crystal, theory, cell volume per atom [Å^3/atom], lab value
face-centered cubic Al, PBEsol, 16.2, volume 16.41 Å³/atom (diffraction)